Compound, Symmetry, Case, Method, Remark, Theoretical band gap [eV], experiment
OsRuAs4, P2/m, "+1.5% [001] uniaxial strain, lateral dimensions fixed", HSE, "doubtful: the step to a band edge, which was taken from another method's bands, may not hold here", 1.1, -
MoSeTe, P-3m1, -2.4% biaxial strain parallel to (0001), GW (G₀W₀@LDA), doubtful, 0.8, -
VSe, Cmcm, shear strain of +0.75% between the [010] and [001] directions, GGA-PBEsol, -, 0.2, -
BiAlSb2Te6, R3m, "+2.4% biaxial strain in the (0001) plane, other dimensions held", optB88-vdW, -, 0.2, -
NaAgF2, P4/mmm, -, GW (G₀W₀@PBEsol), -, 2.4, -
wurtzite AgBr, -, -, GGA-PBE, -, 1.4, "AgBr (Fm-3m): band gap = 2.5 eV (powder, UV-vis diffuse reflectance)"
Mo3CrN4, P-6m2, -1.6% biaxial strain parallel to (0001), r2SCAN+SOC, -, 0.0, -
ScAlP2, P3m1, -, rev-vdW-DF2, -, 1.6, -
Nb3Mo3PtAl, R3, "+2% [0001] uniaxial strain, lateral dimensions fixed", RPBE+SOC, -, 0.0, -
kagome LuMn6Sn6, P6/mmm, -, WC, -, 0.0, -
Ge2SSe, Pmn2_1, -, PBE0@PBE, -, 2.3, "Ge2SSe (alloy, Pnma): band gap = 1.38 eV (polarised absorption and photoreflectance)"
TaNbO5, Pmm2, shear strain of +2.25% between the [100] and [001] directions, HSE06@PBE, -, 3.9, -
Bi3As5, R3m, at 1 GPa, r²SCAN, -, 0.0, -
Cd2SSe, Pm, uniaxial strain ε = -0.5% along [100], GGA-PBE, -, 0.8, -
TaMo2N3, P-3m1, +1.5% biaxial strain parallel to (10-10), GGA-PBEsol, -, 0.0, -
alpha-BeCl2, Ibam, +3.6% biaxial strain in the (001) plane, LDA, -, 6.2, -
PbHfO3, Amm2, -, GLLB-SC, -, 4.8, "PbHfO3 (perovskite, Pbam): band gap = 3.4 eV (optical measurement)"
cubic LaAlO3, -, -, GGA-PBEsol, -, 3.4, LaAlO3 (amorphous): band gap = 5.6 eV
RhCu, Pm-3m, -, GGA-PBEsol, -, 0.0, -
HfZr2TiS8, Pmm2, -, HSE, -, 0.0, -
SnWO5, Amm2, +1% biaxial strain parallel to (010), GGA-PBE, -, 0.0, -
InGaSeTe, P4/mmm, -, GGA-PBE, -, 0.0, -
3C-SiC, F-43m, +1% biaxial strain in the (111) plane, HSE06@PBE, -, 2.2, "unstrained SiC (cubic, F-43m): band gap = 2.42 eV"
BVSi2, R3m, pressurized to 2 GPa, revTPSS, -, 0.0, -
SrZrO3, P4/mbm, -, WC, -, 3.2, -
SiGe5N8, Pm, "(001)-plane biaxial strain: +1.5%, cell clamped out of plane", LDA, -, 2.3, -
Bi2TiScO6, Amm2, -, r2SCAN+rVV10, -, 0.0, -
InAlBi2, P-4m2, +0.8% biaxial strain in the (001) plane, HSE, -, 0.0, -
tetragonal WO3, P4/ncc, at 2 GPa, HSE06@PBE, -, 2.8, "WO3 (monoclinic, P21/c) at ambient pressure: band gap = 2.8 eV"
YInN2, P21/m, -, GGA-PBEsol, -, 0.7, -
LiAsO3, R-3c, +1.5% biaxial strain parallel to (0001), HSE06@PBE, -, 4.2, -
Sc3AlN4, Cmmm, -, HSE, -, 1.4, -